## ZnErCsSe3 (Cmcm)
B3LYP results
remark: 4f levels left out
calculated Eg: 3.43 eV
experimental value: optical gap = 2.56 eV (for the face normal to the 10.9 Å axis, at an unstated temperature, by optical absorption, on a single crystal)

## scheelite-type PWO (I4_1/a)
BLYP results
εs: 40.2
experimental value: static permittivity = 21.4 (ceramic, microwave frequency)

## Ni3P (I-4)
BEEF-vdW results
magnetic moment per atom: 0.00 μB/atom

## half-Heusler CoHfSb
B3LYP results
lattice parameter a: 6.085 angstrom
experimental value: a = 6.04 Å